table salt, at 4 GPa
functional: DFT (PBEsol)
remark: without LO-TO splitting
ω_max(Γ): 222 cm-1
lab value: NaCl (Fm-3m): highest zone-centre phonon 164 cm⁻¹ (film, far-infrared transmission)

tetragonal ordered ScSb0.5P0.5 (space group P4/mmm, no. 123)
functional: DFT (PBEsol)
vL (polycrystal): 5.617 km s⁻¹
polycrystalline transverse sound velocity: 3.194 km s⁻¹
Debye temperature from elastic constants: 380.9 K

SrAg5 (space group P6/mmm)
functional: PET-OMAD-S (machine-learned potential)
cell volume per atom: 21 Å^3/atom
lab value: volume 21.47 Å³/atom (diffraction)

hexagonal cuprous bromide (space group P63mc, no. 186)
functional: r2SCAN0
calculated bandgap: 3.2 eV
lab value: CuBr (F-43m): band gap 3.08 eV (direct)

cubic rubidium iodide (space group Pm-3m, no. 221), on the lattice of CsI
functional: DFT (PBEsol)
electron band mass: 0.29 m₀
lab value: unstrained RbI (phase not stated): electron mass 0.72 m_e (polaron mass, at 5 K or lower, cyclotron resonance)

hexagonal AlTi2N (space group P63/mmc, no. 194)
functional: DFT (PBEsol)
unit-cell parameter a: 2.965 Å
cell length c: 13.53 Å
ρ: 4.411 g cm⁻³
mean nearest-neighbour distance: 2.250 Å
min. Ti–1NN distance: 2.062 Å
longest Ti–X distance (X = first-shell neighbor): 2.062 Å
lab value: a = 2.991, c = 13.619 Å (H phase), density 4.3 g/cm³ (hexagonal H phase, calculated from lattice parameters)

B2 RuGa (space group Pm-3m)
functional: DFT-LDA
cell volume per atom: 13 Å^3/atom
lab value: volume 13.64 Å³/atom (diffraction)

MoSi2-type Ti2Pd (space group I4/mmm), -1.5% biaxial strain in the (001) plane
functional: DFT (PBEsol)
cell volume per atom: 15 Å^3/atom
lab value: unstrained Ti2Pd (I4/mmm): volume 16.00 Å³/atom (diffraction)

tetragonal Rh2CaGe2 (space group I4/mmm, no. 139)
functional: r2SCAN meta-GGA
remark: doubtful: it includes the strain energy of another functional's geometry
ΔEf: -0.9 eV atom⁻¹

epsilon-zirconium(II) hydride (space group I4/mmm, no. 139), -3.6% uniaxial strain along [100], other dimensions held
functional: DFT (PBEsol)
resistivity ρ at 300 K: 14 μΩ-cm

tetragonal BGaAs2 (space group P-4m2, no. 115)
functional: DFT (PBEsol)
remark: without LO-TO splitting
ω_max(Γ): 607 cm-1

cuprite (dicopper oxide), -0.5% biaxial strain in the (001) plane
functional: PBE0
calculated lowest direct bandgap: 2.712 eV
lab value: unstrained Cu2O (Pn-3m): band gap 2.2 eV (0 K)

hexagonal Nb3HfN4 (space group P-6m2, no. 187)
functional: r2SCAN meta-GGA
remark: without LO-TO splitting
ω_max(Γ): 650 cm-1

B2 rhodium aluminide (space group Pm-3m, no. 221), -1.5% uniaxial strain along [111]
functional: DFT-LDA
electronic DOS in a window of about ±0.2 eV centered on the Fermi energy: 0.248 states/eV per atom
mean Fermi speed: 5.439 10⁵ m/s
ħω_p (directional average): 4.993 eV
in-plane Drude plasma frequency: 4.996 eV
ħω_p,c: 4.987 eV
orientationally averaged ρλ figure of merit: 16.79 10⁻¹⁶ Ω m²

tetragonal germanium(IV) sulfide (space group I-42d, no. 122)
functional: DFT (PBEsol)
cell volume per atom: 23 Å^3/atom
lab value: volume 22.88 Å³/atom (diffraction)

hcp Sc (space group P63/mmc), -3% uniaxial strain along [0001]
functional: r2SCAN meta-GGA
in-plane ρλ product: 14.29 10⁻¹⁶ Ω m²
out-of-plane (c-axis) ρλ product: 5.170 10⁻¹⁶ Ω m²
ΔE vs. the undeformed cell: 6.410 meV atom⁻¹
stress along the uniaxial loading direction (positive for tension): -2.788 GPa